crystal & space group & case & theory & remark & result & expt. \\
\hline
rock-salt KBr & Fm-3m & - & SevenNet-0 (machine-learned potential) & - & speed of sound (longitudinal, polycrystalline) 2.427 km s⁻¹; aggregate shear-wave velocity V_S 1.560 km s⁻¹; elastic Debye temperature θ_D 151.2 K & longitudinal speed of sound 3.051 km/s (rock salt, single crystal, 300 K, Hill average of single-crystal constants, ultrasonic pulse), transverse speed of sound 1.7 km/s (at 298 K), Debye temperature 177 K (representative value) \\
AlIn2As3 & No. 119 & - & MACE-MPA-0 (machine-learned potential) & - & elastic stiffness coefficient c44 35.93 GPa & - \\
Zn5S3Se2 & R3m & - & DFT-PBE & - & calculated direct band gap 1.400 eV & - \\
VInNi2O6 & No. 146 & - & DFT (r2SCAN) & - & net magnetic moment μ 0.00 Bohr magnetons per atom & - \\
ZrGe3O8 & Cmmm & - & DFT (LDA) & - & density ρ 6.048 g/cm³; ⟨d_NN⟩ 1.900 Å; a 6.283 Å; b-axis lattice constant 6.428 Å; lattice parameter c 5.943 Å; ⟨d⟩ from the Ge site to its 6 NNs 1.901 Å & - \\
LiBGeO4 & I-4 & - & DFT (LDA) & doubtful: it includes the strain energy of another functional's geometry & enthalpy of formation -2.42 eV per atom & - \\
ScInN2 & C2/c & - & WC & - & calculated E_gap 1.61 eV & - \\
RuNiSi2 & P21 & -0.8% biaxial strain in the (100) plane & DFT-PBE & - & total energy per atom referenced to zero strain 1.700 meV per atom; direction-averaged in-plane stress σ_ip (positive for tension) -2.785 GPa & - \\
InGaAl2Sb4 & P1 & P1 order with 58% unlike pairs & revTPSS & doubtful: it includes the strain energy of another functional's geometry & enthalpy of formation -0.06 eV per atom & - \\
Fe2BaP2I2 & No. 71 & AFM stacking of FM (001) layers & DFT-PBE & doubtful: it includes the strain energy of another functional's geometry & energy difference E − E(FM start) 7.66 meV per Fe atom & - \\
Nb4Ta3ZrN8 & No. 156 & (0001) plane strained biaxially by +1%, remaining dimensions unchanged & DFT-PBE & - & DOS within ~0.4 eV of E_F 0.249 states/eV per atom; total energy per atom referenced to zero strain 4.966 meV per atom; direction-averaged in-plane stress σ_ip (positive for tension) 7.458 GPa & - \\
SnGe2Si3N8 & C2/m & - & DFT-PBEsol & doubtful & enthalpy of formation -0.43 eV per atom & - \\
WSSe & - & two-dimensional (2D) nanosheet, biaxial strain ε_∥ = +1.5% & DFT-PBE & doubtful & ionisation energy 5.73 eV & - \\
Al2NP & P-4m2 & - & MACE-MPA-0 (machine-learned potential) & without LO-TO splitting & highest phonon wavenumber at q = 0 (without LO–TO splitting) 532 cm-1 & - \\
K2TeCl6 & P21/c & - & DFT (r2SCAN) & - & hole eff. mass (directional harmonic avg.) 2.703 m_0 & - \\
Sn2CdAu & No. 164 & under biaxial strain of +3% in the (10-10) plane & PBE+D3 & - & calculated E_gap 0.00 eV & - \\
eta-Sn4Au & No. 68 & under biaxial strain of +1.6% in the (010) plane & PET-OMAD-S (machine-learned potential) & - & total energy per atom referenced to zero strain 2.673 meV per atom; direction-averaged in-plane stress σ_ip (positive for tension) 1.077 GPa & - \\
T2-Ta5B2Si & No. 140 & - & WC & doubtful: it includes the strain energy of another functional's geometry & enthalpy of formation -0.70 eV per atom & - \\
Co3Si & No. 194 & AFM stacking of FM (0001) layers & optB88-vdW & - & net magnetic moment μ 0.00 Bohr magnetons per atom & - \\
Mg7SeTe6 & R-3m & - & DFT-PBE & - & calculated direct band gap 1.049 eV & - \\
ordered CuCrP0.5As0.5 & No. 99 & - & DFT-PBEsol & - & net magnetic moment μ 0.02 Bohr magnetons per atom & - \\
NbTaVC3 & No. 156 & - & MACE-MPA-0 (machine-learned potential) & - & cell volume per atom 10.6 Å3/atom & - \\
face-centered cubic palladium & - & - & EAM (force field) & - & cell volume per atom 14.7 Å3/atom & volume 14.75 Å³/atom (diffraction) \\
Gd2O3 (gadolinium oxide) & No. 206 & - & DFT-PBE & - & calculated E_gap 2.89 eV & band gap 5.3 eV (approximate) \\
ordered Sn0.5Si1.5GeC & No. 156 & - & PW91 & doubtful: it includes the strain energy of another functional's geometry & enthalpy of formation 0.15 eV per atom & - \\
ordered MoS1.5Se0.5 & - & two-dimensional (2D) nanosheet, biaxial strain ε_∥ = +1% & DFT-PBE & - & hole eff. mass (directional harmonic avg.) 2.699 m_0; total energy per atom referenced to zero strain 2.514 meV per atom; avg. in-plane σ_2D (tension > 0) 1.493 N/m & - \\
K2PdF4 (potassium tetrafluoropalladate(II)) & No. 139 & - & MACE-MPA-0 (machine-learned potential) & - & cell volume per atom 17.8 Å3/atom & - \\
KLaHfNbO6 & F-43m & at 4.5 GPa & DFT-PBEsol & - & DOS within ~0.2 eV of E_F 0.237 states/eV per atom & - \\
Co3PtGeSi3 & No. 6 & under biaxial strain of +2.4% in the (001) plane & vdW-DF-cx & - & N(E_F) 0.412 states/eV per atom & - \\
NbMo3C2N2 & P3m1 & -1.6% uniaxial strain along [11-20] & DFT-PBEsol & - & mean lateral strain ε_lat 0.367 % & - \\
CrSBr (chromium sulfide bromide) & No. 59 & +1.6% [001] uniaxial strain & rSCAN & - & largest local spin magnetic moment μ_spin 2.876 μB & unstrained CrSBr (orthorhombic FeOCl-type, Pmmn): ordered moment 3.09 μB (for Cr, 1.8 K, neutron powder diffraction) \\
ordered Hg0.5Cd0.5CO3 & No. 148 & under biaxial strain of +1.5% in the (0001) plane & DFT-PBE & - & out-of-plane strain normal to (0001) -2.242 % & - \\